Sr2RuO2S2 (space group Imm2) (+1% uniaxial strain along [001]) was studied in DFT (PBE), where its D(E) averaged from about 0.2 eV below to about 0.2 eV above EF equals 0.438 states/eV per atom, its strain energy equals 0.674 meV/atom and its tension-positive uniaxial stress equals 1.173 GPa.
the silver copper chloride AgCuCl2 (space group R3m) (at 6 GPa) was studied in MS2, where its theoretical Eg (direct) equals 0.689 eV.
Within MACE-MPA-0 (machine-learned potential), GaAlPSb (space group R3m) (+2% biaxial strain in the (0001) plane, other dimensions held) (remark: without LO-TO splitting) is found to have a highest optical phonon frequency at Γ of 338 cm^-1.
CaPbTe2 (space group P4/mmm) (+1.6% biaxial strain in the (001) plane) was studied in PET-MAD-S 1.6 (machine-learned potential), where its cell volume per atom equals 34.7 Å³/atom.
Al6SiGe (space group P-6m2) (+3% uniaxial strain along [1-100], other dimensions held) was studied in PET-OMAD-S (machine-learned potential), where its strain energy equals 4.358 meV/atom and its tension-positive uniaxial stress equals 2.687 GPa.
Within DFT (PBE), an isolated sheet of antimony trisulfide (Sb2S3) (-0.8% uniaxial strain along a shortest lattice vector) is found to have an EA of 5.16 eV.
Within r2SCAN+rVV10, Ti2Pt3S2Se8 (space group P-3m1) (on the lattice of Zr2Pt3S2Se8) (remark: doubtful) is found to have a D(E) averaged from about 0.4 eV below to about 0.4 eV above EF of 0.282 states/eV per atom.
Within PET-OMat-S (machine-learned potential), trinickel boride (Ni3B) (space group Pnma) (+1.2% uniaxial strain along [010]) is found to have a cell volume per atom of 9.4 Å³/atom. When unstrained Ni3B (Pnma) is measured, the volume is 9.48 Å³/atom (293 K, diffraction).
the calcium scandium vanadium oxide Ca2ScVO6 (space group I4/m) (+1% biaxial strain in the (001) plane) was studied in r2SCAN+rVV10, where its cell volume per atom equals 11.5 Å³/atom.
AuSn4 intermetallic (space group Ccce) (+2.4% uniaxial strain along [001]) was studied in DFT (PBEsol), where its D(E) averaged from about 0.2 eV below to about 0.2 eV above EF equals 0.440 states/eV per atom.
Within SCAN, SiGa (space group I-4m2) (remark: doubtful: it includes the strain energy of another functional's geometry) is found to have a formation energy of 0.39 eV per atom.
Pb2SbBr (space group P3m1) was studied in DFT (PBEsol), where its lowest ω_opt(Γ) (< 0 if imaginary) equals 50.44 cm^-1.
Within DFT (PBEsol), Ru4GeSi3 (space group R3) (-1.5% biaxial strain in the (0001) plane) is found to have a strain energy of 8.557 meV/atom and a mean in-plane stress σ∥ (positive = tensile) of -7.025 GPa.
Mg2CdZnO4 (space group P4/mmm) (-1.5% biaxial strain in the (001) plane) was studied in hybrid DFT (HSE06), where its theoretical Eg (direct) equals 4.000 eV.
Within DFT (r2SCAN), the lanthanum titanium aluminum oxide LaTiAl2O6 (space group R32) (on the lattice of LaYAl2O6) is found to have a D(E) averaged from about 0.2 eV below to about 0.2 eV above EF of 0.277 states/eV per atom, a spin polarization near EF of 100 % and a maximum local spin moment of 0.783 Bohr magnetons.
Within PET-OMat-S (machine-learned potential), Ge2Y2Te5 (space group P-3m1) (remark: without LO-TO splitting) is found to have a highest optical phonon frequency at Γ of 189 cm^-1.